Calculated properties

1. V2Zr2C3N (C2/m, #12): r2SCAN average volume per atom 11 Å3/atom
2. NiTi2 (Fmmm, #69): r2SCAN average volume per atom 14 Å3/atom [experiment: NiTi2 (Fd-3m): volume 15.11 Å³/atom (diffraction)]
3. Zn4CuHf (Cmmm, #65): PBEsol average volume per atom 15 Å3/atom
4. Cu3Ag (R-3m, #166): PBEsol average volume per atom 13 Å3/atom
5. Cu7Co (P21/m, #11): r2SCAN (remark: doubtful) average volume per atom 11 Å3/atom
6. PdPt4Fe5 (P4/mmm, #123): EAM (force field) average volume per atom 13 Å3/atom
7. Ag2ZnAsSe4 (I-4): PET-MAD-S 1.6 (machine-learned potential) average volume per atom 26 Å3/atom
8. V5Si (Cmmm, #65): r2SCAN average volume per atom 13 Å3/atom
9. PtPd2Yb (P4/mmm, #123): HSE06 average volume per atom 17 Å3/atom
10. CaY2GaO (P4/mmm): PBEsol average volume per atom 20 Å3/atom
11. CdZn2STe2 (I-4m2): PBEsol average volume per atom 27 Å3/atom
12. Sc3SiTe2 (C2/m, #12): PBEsol average volume per atom 23 Å3/atom